| compound | symmetry | system | method | remark | result | expt. |
|---|---|---|---|---|---|---|
| RuCo<sub>2</sub>CuAl<sub>4</sub> | R-3m, rhombohedral | - | r2SCAN-L | - | reflectance at 589 nm 48.68 %; refractive index at 589 nm 2.161; extinction coefficient at 589 nm 2.618; refractive index at 193 nm 1.901; extinction coefficient at 193 nm 2.309 | - |
| TaMoN | P4/nmm, tetragonal | +2% axial strain along [001] at fixed cross-section | r²SCAN | - | reflectance at 589 nm 51.01 %; refractive index at 589 nm 3.619; extinction coefficient at 589 nm 2.866; refractive index at 193 nm 1.511; extinction coefficient at 193 nm 2.620 | - |
| Ni2In-type strontium difluoride | - | under an applied pressure of 6 GPa | HSE06+BSE | - | reflectance at 589 nm 6.071 %; refractive index at 589 nm 1.654; refractive index at 193 nm 1.890; extinction coefficient at 193 nm 0.000 | SrF2 (Fm-3m) at ambient pressure: refractive index = 1.43 (single crystal, at 1064 nm) |
| Pd12AuGe3 | P4/mmm | on the lattice of Pd12AuSn3 | r²SCAN | - | reflectance at 589 nm 66.48 %; refractive index at 589 nm 2.909; extinction coefficient at 589 nm 4.408; refractive index at 193 nm 1.169; extinction coefficient at 193 nm 1.677 | - |
| Hf<sub>2</sub>VIn | P4/mmm, tetragonal | -0.5% (001) biaxial strain | DFT-LDA | - | reflectance at 589 nm 55.42 %; refractive index at 589 nm 4.556; extinction coefficient at 589 nm 3.164; refractive index at 193 nm 1.116; extinction coefficient at 193 nm 2.035 | - |
| Ta5Mn4Ni | P4/mmm | at 16 GPa | r²SCAN | - | reflectance at 589 nm 54.83 %; refractive index at 193 nm 1.586 | - |
| RbICl<sub>6</sub> | R-3m, rhombohedral | - | r²SCAN | doubtful: two programs disagree under PBEsol | reflectance at 589 nm 24.65 %; extinction coefficient at 589 nm 0.041 | - |
| Cr<sub>4</sub>NiGaC<sub>2</sub> | P-6m2, hexagonal | uniaxial strain ∥ [11-20]: +1.5% | r²SCAN | - | reflectance at 589 nm 60.49 %; refractive index at 589 nm 3.239; refractive index at 193 nm 1.797; extinction coefficient at 193 nm 2.937 | - |
| chalcopyrite cadmium tin diarsenide | - | - | GGA-PBEsol | - | reflectance at 589 nm 38.22 %; refractive index at 589 nm 3.366; extinction coefficient at 589 nm 1.652; refractive index at 193 nm 1.046; extinction coefficient at 193 nm 2.300 | refractive index = 3.7 (experimental value quoted from a compilation) |
| Rh<sub>8</sub>CuNi | P4/mmm, tetragonal | under an applied pressure of 8 GPa | r²SCAN | - | reflectance at 589 nm 81.22 %; refractive index at 589 nm 2.115; extinction coefficient at 589 nm 5.946; refractive index at 193 nm 0.775; extinction coefficient at 193 nm 2.115 | - |
| AlGa<sub>5</sub>N<sub>5</sub>As | P-6m2, hexagonal | - | rev-vdW-DF2 | - | reflectance at 589 nm 31.86 %; refractive index at 589 nm 3.522; extinction coefficient at 589 nm 0.479; refractive index at 193 nm 1.651; extinction coefficient at 193 nm 2.258 | - |
| rhombohedral elemental phosphorus | - | - | MS-B86bl | - | reflectance at 589 nm 59.84 %; refractive index at 589 nm 4.914; extinction coefficient at 589 nm 3.738; refractive index at 193 nm 1.339; extinction coefficient at 193 nm 3.315 | P (yellow, I-43m): refractive index = 2.1442 (at 589 nm, 298 K) |
| MgVCo4Ga2 | P4/mmm | - | r²SCAN | - | reflectance at 589 nm 56.40 %; refractive index at 589 nm 4.361; extinction coefficient at 589 nm 3.356; refractive index at 193 nm 1.628; extinction coefficient at 193 nm 2.001 | - |
| Sn<sub>4</sub>S<sub>2</sub>Se<sub>5</sub>Te | P3m1, trigonal | - | r2SCAN+D3(BJ) | - | reflectance at 589 nm 32.28 %; refractive index at 589 nm 3.443; extinction coefficient at 589 nm 0.771; refractive index at 193 nm 1.776; extinction coefficient at 193 nm 2.530 | - |
| KNaZnCdBiSb | P3m1 | - | r²SCAN | - | reflectance at 589 nm 41.44 %; refractive index at 589 nm 4.381; extinction coefficient at 589 nm 0.986; refractive index at 193 nm 0.864; extinction coefficient at 193 nm 1.753 | - |
| Cu<sub>6</sub>Pd<sub>2</sub>BiSb | P-6m2, hexagonal | cell parameters taken from Cu<sub>6</sub>In<sub>2</sub>BiSb | GGA-PBEsol | - | reflectance at 589 nm 63.60 %; refractive index at 589 nm 2.526; extinction coefficient at 589 nm 3.914; refractive index at 193 nm 1.139; extinction coefficient at 193 nm 1.873 | - |
| tetragonal dichromium boride | - | - | GGA-PBEsol | - | reflectance at 589 nm 60.27 %; refractive index at 589 nm 3.700; refractive index at 193 nm 1.274; extinction coefficient at 193 nm 2.388 | - |
| Cu<sub>4</sub>TeSe<sub>5</sub> | I4/m, tetragonal | - | r²SCAN | - | reflectance at 589 nm 60.65 %; refractive index at 589 nm 2.592; extinction coefficient at 589 nm 3.666; refractive index at 193 nm 1.229; extinction coefficient at 193 nm 1.619 | - |
| Ca<sub>3</sub>In<sub>2</sub>O<sub>6</sub> | I4/mmm, tetragonal | under an applied pressure of 6 GPa | HSE | - | reflectance at 589 nm 9.899 %; refractive index at 589 nm 1.918; extinction coefficient at 589 nm 0.000; refractive index at 193 nm 2.297; extinction coefficient at 193 nm 0.339 | - |
| CrRh2Pb | I4/mmm | +2% biaxial strain in the (001) plane, other dimensions held | GGA-PBEsol | - | reflectance at 589 nm 63.86 %; refractive index at 589 nm 3.358; extinction coefficient at 589 nm 4.263; refractive index at 193 nm 1.676; extinction coefficient at 193 nm 2.102 | - |
| PdZrF<sub>6</sub> | R-3, rhombohedral | under an applied pressure of 6 GPa | TM | - | reflectance at 589 nm 5.289 %; refractive index at 589 nm 1.597; extinction coefficient at 589 nm 0.011; refractive index at 193 nm 1.540; extinction coefficient at 193 nm 0.163 | - |
| CaAuAs | P-6m2, hexagonal | uniaxial strain ∥ [1-100]: -2.4% | GGA-PBEsol | - | reflectance at 589 nm 46.02 %; refractive index at 589 nm 3.625; extinction coefficient at 589 nm 2.339; refractive index at 193 nm 1.649; extinction coefficient at 193 nm 1.722 | - |
| Mg<sub>2</sub>ZnCdO<sub>4</sub> | C2/m, monoclinic | cell parameters taken from Mg<sub>2</sub>ZnGeO<sub>4</sub> | HSE06+BSE | - | reflectance at 589 nm 12.07 %; refractive index at 589 nm 2.065 | - |
| HfNbSi<sub>2</sub>C<sub>4</sub> | P3m1, trigonal | - | r2SCAN-L | - | reflectance at 589 nm 32.10 %; refractive index at 589 nm 3.223; extinction coefficient at 589 nm 1.074; refractive index at 193 nm 2.395; extinction coefficient at 193 nm 2.428 | - |